{"formula": "ordered As2S1.5Te1.5", "sg": "C2/m", "case": "under 3 GPa pressure", "xc": "r2SCAN+D3(BJ)", "lattice constant a [Å]": 19.04, "lattice constant b [Å]": 3.792, "lattice constant c [Å]": 6.414, "density [g/cm³]": 5.606, "mean distance to the nearest neighbour [Å]": 2.553, "mean distance from the As site to its 6 nearest neighbours [Å]": 2.720}
{"formula": "LaO8Ta2Y", "sg": "P2", "case": "+1.6% uniaxial strain parallel to [001]", "xc": "GGA-PBEsol", "lattice constant a [Å]": 5.178, "lattice constant b [Å]": 5.521, "lattice constant c [Å]": 5.465, "density [g/cm³]": 7.691, "mean distance to the nearest neighbour [Å]": 1.996, "shortest distance from Y to its first shell of neighbours [Å]": 2.300}
{"formula": "B-Ta2O5", "sg": "C2/c", "case": "+1.2% biaxial strain in the (001) plane", "lab value": "Ta2O5 (C2/c): a = 12.785, b = 4.854, c = 5.528 Å (X-ray powder diffraction, on the paper's own axes); unstrained Ta2O5 (phase not stated): density 8.2 g/cm³ (printed as specific gravity)", "xc": "r²SCAN", "lattice constant a [Å]": 13.00, "lattice constant b [Å]": 4.931, "lattice constant c [Å]": 5.492, "density [g/cm³]": 8.588, "mean distance to the nearest neighbour [Å]": 1.903, "shortest distance from Ta to its first shell of neighbours [Å]": 1.847}
{"formula": "BiO6Sc2Ti", "sg": "R32", "xc": "GGA-PBE", "lattice constant a [Å]": 5.609, "lattice constant c [Å]": 14.14, "density [g/cm³]": 5.723, "mean distance to the nearest neighbour [Å]": 2.007, "shortest distance from Ti to its first shell of neighbours [Å]": 1.860, "longest distance from Ti to its first shell of neighbours [Å]": 1.860}
{"formula": "AgGe3La2Si3", "sg": "Amm2", "xc": "GGA-PBEsol", "lattice constant a [Å]": 4.168, "lattice constant b [Å]": 4.035, "lattice constant c [Å]": 22.44, "density [g/cm³]": 6.052, "mean distance to the nearest neighbour [Å]": 2.580}
{"formula": "ordered W0.5Mo0.5Si2", "sg": "P4/mmm", "xc": "GGA-PBEsol", "lattice constant a [Å]": 3.198, "lattice constant c [Å]": 7.821, "density [g/cm³]": 8.141, "mean distance to the nearest neighbour [Å]": 2.592, "shortest distance from Si to its first shell of neighbours [Å]": 2.574, "longest distance from Si to its first shell of neighbours [Å]": 2.624}
{"formula": "Co2Fe2NiPt", "sg": "P4mm", "case": "biaxially strained by +3.6% in the (001) plane", "xc": "GGA-PBE", "lattice constant a [Å]": 2.972, "lattice constant c [Å]": 8.406, "density [g/cm³]": 10.81, "mean distance to the nearest neighbour [Å]": 2.482, "shortest distance from Ni to its first shell of neighbours [Å]": 2.424, "longest distance from Ni to its first shell of neighbours [Å]": 2.972}
{"formula": "Ti2Nb2Co5Ni", "sg": "P4/mmm", "case": "+0.75% uniaxial strain along [110]", "xc": "GGA-PBE", "lattice constant a [Å]": 3.058, "lattice constant c [Å]": 14.19, "density [g/cm³]": 7.943, "mean distance to the nearest neighbour [Å]": 2.552, "shortest distance from Nb to its first shell of neighbours [Å]": 2.537, "longest distance from Nb to its first shell of neighbours [Å]": 2.694}
{"formula": "ordered Ge0.125Si0.875", "sg": "R3", "case": "biaxially strained by -1.5% in the (0001) plane", "xc": "GGA-PBEsol", "lattice constant a [Å]": 9.270, "lattice constant c [Å]": 5.800, "density [g/cm³]": 3.108, "mean distance to the nearest neighbour [Å]": 2.348, "shortest distance from Si to its first shell of neighbours [Å]": 2.337, "longest distance from Si to its first shell of neighbours [Å]": 2.402}
{"formula": "AlInO3", "sg": "R32", "case": "biaxially strained by +1.6% in the (11-20) plane", "xc": "GGA-PBEsol", "lattice constant a [Å]": 5.238, "lattice constant c [Å]": 13.83, "density [g/cm³]": 5.841, "mean distance to the nearest neighbour [Å]": 1.976, "shortest distance from Al to its first shell of neighbours [Å]": 1.916, "longest distance from Al to its first shell of neighbours [Å]": 2.010}
{"formula": "C5PbSi4", "sg": "R3m", "xc": "GGA-PBE", "lattice constant a [Å]": 3.218, "lattice constant c [Å]": 40.00, "density [g/cm³]": 5.272, "mean distance to the nearest neighbour [Å]": 1.915, "shortest distance from C to its first shell of neighbours [Å]": 1.836, "longest distance from C to its first shell of neighbours [Å]": 1.959}
{"formula": "MoSi4Ti", "sg": "F222", "case": "-1% uniaxial strain parallel to [100]", "xc": "GGA-PBEsol", "lattice constant a [Å]": 4.606, "lattice constant b [Å]": 8.190, "lattice constant c [Å]": 8.540, "density [g/cm³]": 5.282, "mean distance to the nearest neighbour [Å]": 2.502, "shortest distance from Ti to its first shell of neighbours [Å]": 2.534}
{"formula": "MoO8TaV", "sg": "Cm", "case": "+1% uniaxial strain parallel to [001]", "xc": "r²SCAN", "lattice constant a [Å]": 19.81, "lattice constant b [Å]": 3.731, "lattice constant c [Å]": 3.997, "density [g/cm³]": 5.125, "mean distance to the nearest neighbour [Å]": 1.777, "shortest distance from V to its first shell of neighbours [Å]": 1.587}
{"formula": "CCr2N", "sg": "P-6m2", "case": "-3% uniaxial strain parallel to [0001]", "xc": "GGA-PBE", "lattice constant a [Å]": 2.719, "lattice constant c [Å]": 10.09, "density [g/cm³]": 6.686, "mean distance to the nearest neighbour [Å]": 2.010, "shortest distance from C to its first shell of neighbours [Å]": 2.016, "longest distance from C to its first shell of neighbours [Å]": 2.018}
{"formula": "HNa2O4P", "sg": "P21", "case": "+0.5% uniaxial strain parallel to [010]", "lab value": "unstrained HNa2O4P (nahpolite, P21/m): density 2.58 g/cm³", "xc": "r²SCAN", "lattice constant a [Å]": 5.358, "lattice constant b [Å]": 6.849, "lattice constant c [Å]": 5.426, "density [g/cm³]": 2.635, "mean distance to the nearest neighbour [Å]": 1.589, "shortest distance from Na to its first shell of neighbours [Å]": 2.274}
{"formula": "HfN4TaZr2", "sg": "P3m1", "xc": "GGA-PBE", "lattice constant a [Å]": 3.120, "lattice constant c [Å]": 22.07, "density [g/cm³]": 10.67, "mean distance to the nearest neighbour [Å]": 2.249, "shortest distance from N to its first shell of neighbours [Å]": 2.225, "longest distance from N to its first shell of neighbours [Å]": 2.330}